{"compound": "Eu3SbBr3", "space_group": "Pm-3m", "method": "r²SCAN", "mass density [g/cc]": 5.39, "energy relative to competing phases [meV atom⁻¹]": 9, "cohesive energy of the solid [eV per atom]": 3.82, "total density of states (TDOS) at EF [per eV per atom]": 0.03}
{"compound": "Rb₃TmF₆", "space_group": "Fm3̄m, #225", "method": "r²SCAN", "E_form [eV per atom]": -3.56}
{"compound": "MgAu₃", "space_group": "I4/mmm, #139", "method": "r²SCAN", "total magnetic moment per atom [μ_B/atom]": 0.00}
{"compound": "MgAlB₅C₃", "space_group": "Pm, #6", "method": "HSE06", "computed direct gap Eg^dir [eV]": 1.17, "mass density [g/cc]": 2.61, "energy relative to competing phases [meV atom⁻¹]": 207}
{"compound": "cubic BaSnO₃", "method": "HSEsol", "cell volume per atom [Å³ per atom]": 13.7, "expt.": "volume 13.87 Å³/atom (diffraction)"}
{"compound": "CsGaSi₃As₄", "space_group": "Cm, #8", "method": "r²SCAN", "total magnetic moment per atom [μ_B/atom]": 0.00}
{"compound": "LiMn2Cl6", "space_group": "C2/c", "method": "r2SCAN+U", "largest atom-resolved magnetic moment [μB]": 4.39, "saturation magnetization [T]": 0.55, "magnitude of the spin polarisation of the Fermi-level density of states [%]": 100, "lowest energy among non-FM spin configurations, referenced to FM [meV per magnetic atom]": 7}
{"compound": "MnOF", "space_group": "P41212", "method": "r2SCAN+rVV10", "largest atom-resolved magnetic moment [μB]": 3.26, "saturation magnetization [T]": 0.00, "lowest energy among non-FM spin configurations, referenced to FM [meV per magnetic atom]": -4}
{"compound": "Gd2YH4", "space_group": "I4/mmm", "method": "r²SCAN", "E_form [eV per atom]": -0.62}
{"compound": "KLiTe", "space_group": "P4/nmm", "method": "r²SCAN", "ion-clamped dielectric constant (r²SCAN)": 4.10}
{"compound": "FeSeI", "space_group": "Cc", "method": "r²SCAN", "largest atom-resolved magnetic moment [μB]": 3.41, "saturation magnetization [T]": 0.00, "lowest energy among non-FM spin configurations, referenced to FM [meV per magnetic atom]": -473.2}
{"compound": "TaMoTe₄", "space_group": "Pmn2₁, #31", "method": "r2SCAN+rVV10", "cell volume per atom [Å³ per atom]": 26.0}
{"compound": "γ-CuCl", "method": "HSE06", "computed direct gap Eg^dir [eV]": 2.35, "mass density [g/cc]": 4.07, "energy relative to competing phases [meV atom⁻¹]": -101, "expt.": "band gap 3.4 eV, density 4.14 g/cm³ (cubic, 298 K)"}
{"compound": "LiGaB₂O₅", "space_group": "P1, #1", "method": "DD-r2SCANH with spin-orbit coupling", "DD-r²SCANH direct–fundamental gap difference Eg,dir − Eg [eV]": 0.21}
{"compound": "K₃P₇S₁₉", "space_group": "P1, #1", "method": "HSE06", "computed direct gap Eg^dir [eV]": 2.77}
{"compound": "cubic Rb₂TeI₆", "method": "PBE", "E_form [eV per atom]": -0.78}
{"compound": "Na₂CrF₄", "space_group": "P2₁/c, #14", "method": "r2SCAN+U", "cell volume per atom [Å³ per atom]": 12.7, "expt.": "volume 12.92 Å³/atom (diffraction)"}
{"compound": "K₂CdPdF₆", "space_group": "P4/mmm, #123", "method": "r²SCAN", "mass density [g/cc]": 4.21, "energy relative to competing phases [meV atom⁻¹]": 24, "cohesive energy of the solid [eV per atom]": 3.61}
{"compound": "LiReO₄", "space_group": "P3₁21, #152", "method": "HSE06", "computed direct gap Eg^dir [eV]": 6.00}
{"compound": "Co₆RhPd", "space_group": "P6̄m2, #187", "method": "r²SCAN", "largest atom-resolved magnetic moment [μB]": 2.04, "saturation magnetization [T]": 1.52, "magnitude of the spin polarisation of the Fermi-level density of states [%]": 69, "lowest energy among non-FM spin configurations, referenced to FM [meV per magnetic atom]": 68}
{"compound": "Cu2S", "space_group": "Cmcm", "method": "r2SCAN+rVV10", "mass density [g/cc]": 5.58, "energy relative to competing phases [meV atom⁻¹]": 37, "cohesive energy of the solid [eV per atom]": 3.97, "total density of states (TDOS) at EF [per eV per atom]": 0.04, "expt.": "Cu2S (chalcocite, orthorhombic): density 5.6 g/cm³; Cu2S (phase not stated): cohesive energy 3.55 eV per atom (heats of formation)"}
{"compound": "K₄MnN₃", "space_group": "P1̄, #2", "method": "r²SCAN", "mass density [g/cc]": 2.02, "cohesive energy of the solid [eV per atom]": 2.88}
{"compound": "LiCa2Ga", "space_group": "Fm-3m", "method": "r²SCAN", "computed electronic band gap [eV]": 0.00}
{"compound": "CsRuO₃", "space_group": "P6̄m2, #187", "method": "r2SCAN+rVV10", "largest atom-resolved magnetic moment [μB]": 0.53, "saturation magnetization [T]": 0.14}